Computed values

Formula & Space group & System & Functional & Result & experimental value \\
\hline
RhCo3Pt & R3m & - & LDA (VWN) & magnetic moment per atom 1.1 μ_B/atom & - \\
SnGe3Si8 & P3m1 & -2% uniaxial strain along [0001] & DFT (PBE) & atomic volume 22 Å^3/atom & - \\
Mg2 Mo1 O7 Si1 & No. 8 & - & MACE-MPA-0 (machine-learned potential) & VRH shear modulus G 49.39 GPa; Young's modulus (Voigt–Reuss–Hill average) 127.7 GPa; Poisson's ratio (Voigt–Reuss–Hill average) 0.293; longitudinal sound velocity v$_{l}$ (polycrystalline) 6.986 km s⁻¹; shear sound speed (polycrystalline) 3.782 km s⁻¹; Debye characteristic temperature from elastic data 542.2 K & - \\
rock-salt TiN & Fm-3m & - & rSCAN & atomic volume 9 Å^3/atom & volume = 9.51 Å³/atom (diffraction) \\
C2 Hf1 N3 Ti4 & No. 160 & - & r2SCAN meta-GGA & density of states N(E) averaged over approximately E$_{F}$ ± 0.2 eV 0.276 states/eV per atom & - \\
InAuO & P4/mmm & - & AM05 & density of states N(E) averaged over approximately E$_{F}$ ± 0.2 eV 0.326 states/eV per atom; Fermi velocity averaged over the Fermi surface 6.349 10⁵ m/s & - \\
Ni3 Sb1 & No. 221 & - & SevenNet-l3i5 (machine-learned potential) & longitudinal sound velocity v$_{l}$ (polycrystalline) 5.019 km s⁻¹; shear sound speed (polycrystalline) 2.429 km s⁻¹; Debye characteristic temperature from elastic data 346.4 K & - \\
hexagonal zinc selenide & - & - & r2SCAN meta-GGA & hole effective mass m$_{h}$* harmonically averaged over directions 0.331 mₑ; T$_{m}$ 1615 K & melting point = 1526 °C (wurtzite, congruent); ZnSe (zincblende, F-43m): hole mass = 0.6 m_e (300 K) \\